Computed values

Calculations on Sr2AlNbO6 (strontium aluminum niobate) (P4/mmm) (-0.75% uniaxial strain along [100]) with HSE06@PBE yield a calculated bandgap energy of 2.49 eV. With PBE, we obtain for LiCaGa2 (F-43m) a calculated bandgap energy of 0.00 eV. In the lab, Sb2Se3 (orthorhombic, Pnma) shows a band gap of 1.2 eV (0 K, approximate). Calculations on Sb2Se3 (C2/m) with HSE06 yield a calculated bandgap energy of 1.01 eV. With PBEsol, we obtain for half-Heusler TiPtGe (F-43m) (+0.8% uniaxial strain along [001]) a calculated bandgap energy of 0.86 eV. When unstrained InN (P63mc) is measured, the band gap is 0.7 eV (300 K, direct). With HSEsol, we obtain for wurtzite indium nitride (+1.6% uniaxial strain along [0001]) a calculated bandgap energy of 0.60 eV. Calculations on CaSO4 (calcium sulfate) (F-43m) with GW (G₀W₀@PBEsol) yield a calculated bandgap energy of 8.13 eV. Calculations on CsKBrI (P4mm) (+1% biaxial strain in the (100) plane) with HSE06@PBE yield a calculated bandgap energy of 4.95 eV. With PBEsol, we obtain for Fe9CoPt2 (P2/m) (+3.6% shear strain between [001] and [010]) a calculated bandgap energy of 0.00 eV. Calculations on RbTlMg2F6 (P4/mmm) (on the lattice of RbKMg2F6) with PBE0@PBE yield a calculated bandgap energy of 6.58 eV. Calculations on W2MoO9 (Cmmm) with PBE yield a calculated bandgap energy of 0.33 eV. Measurements on unstrained LiNbO3 (R3c) find an optical gap of 3.85 eV (optical absorption). Calculations on ilmenite lithium niobate (+2.4% biaxial strain in the (10-10) plane, other dimensions held) with PBE yield a calculated bandgap energy of 3.91 eV. Experimentally, unstrained SrTiO3 (perovskite, Pm-3m) has a band gap of 3.25 eV (ellipsometry). With GW (G₀W₀@PBE), we obtain for cubic strontium titanate (+1.6% biaxial strain in the (001) plane, other dimensions held) a calculated bandgap energy of 3.06 eV. Calculations on HfZrCN (P21/m) with PBEsol yield a calculated bandgap energy of 0.00 eV. With PBE, we obtain for WMo3O12 (Pm) a calculated bandgap energy of 1.25 eV. Measurements on ZnSnO3 (phase not stated) find a band gap of 3.5 eV (1e+20 carriers per cm³). With PBE0@PBE, we obtain for ZnSnO3 (C2/m) (+0.8% biaxial strain in the (100) plane) a calculated bandgap energy of 3.06 eV. Calculations on tetragonal perovskite PbVO3 (+1.6% biaxial strain in the (110) plane) with HSE06 yield a calculated bandgap energy of 2.50 eV. Calculations on InGaS2 (P-3m1) (+0.75% biaxial strain in the (0001) plane) with HSE06@PBE yield a calculated bandgap energy of 1.63 eV. Calculations on Sn2Ge5Si5 (P3m1) with revTPSS yield a calculated bandgap energy of 0.00 eV. Calculations on a 2D sheet of BiAsSe2Te with HSE03 yield a calculated bandgap energy of 1.23 eV. Experimentally, unstrained Ga0.5In0.5P (CuPt-ordered, R3m) has a band gap of 1.85 eV (298 K, ordered alloy, smallest gap observed). With PW91, we obtain for CuPt-ordered InGaP2 (R3m) (+1.5% uniaxial strain along [0001]) a calculated bandgap energy of 0.42 eV. Calculations on InAl4Sb5 (R3m) with revTPSS yield a calculated bandgap energy of 0.95 eV. Calculations on MgPd6Au (P4/mmm) (+1.5% biaxial strain in the (110) plane) with vdW-DF-C09 yield a calculated bandgap energy of 0.00 eV. Experimentally, unstrained GaSb (zincblende, F-43m) has a band gap of 0.67 eV (300 K). Calculations on zinc-blende gallium antimonide (F-43m) (-0.75% uniaxial strain along [110]) with revPBE yield a calculated bandgap energy of 0.00 eV. Calculations on SiGeO4 (I41md) (+2% uniaxial strain along [001], other dimensions held) with PBEsol+D3(BJ) yield a calculated bandgap energy of 2.66 eV. Calculations on CdGeSe2 (P-6m2) with HSE06 yield a calculated bandgap energy of 0.00 eV. Calculations on TaNb3CO3 (R3m) (on the lattice of TaNb3CN3) with PBEsol yield a calculated bandgap energy of 0.00 eV. With PBE, we obtain for Fe4Pd (I4/mmm) a calculated bandgap energy of 0.00 eV. Calculations on Pb3Si3N8 (R3) (on the lattice of Ge3Si3N8) with vdW-DF-cx yield a calculated bandgap energy of 1.23 eV. Calculations on Ag6SiMoO8 (R3) with PBE yield a calculated bandgap energy of 0.84 eV. With PBEsol, we obtain for Ti8C5 (R-3m) (+1.5% biaxial strain in the (0001) plane, other dimensions held) a calculated bandgap energy of 0.00 eV. As measured, unstrained BaSe (Fm-3m) has a band gap of 3.7 eV. Calculations on rock-salt barium selenide (Fm-3m) (+0.8% biaxial strain in the (001) plane) with rev-vdW-DF2 yield a calculated bandgap energy of 1.85 eV. Calculations on YH2F (P4/mmm) with PBE yield a calculated bandgap energy of 2.56 eV.